Benchmark for Eu2IrGa3 (P63/mmc)

### Volume
| source | value | notes |
|---|---|---|
| r²SCAN | 19.82 Å³/atom | calculated |
| PBE+U | 20.9 Å³/atom | calculated |
| measured | 20.23 Å³/atom | 293 K, diffraction |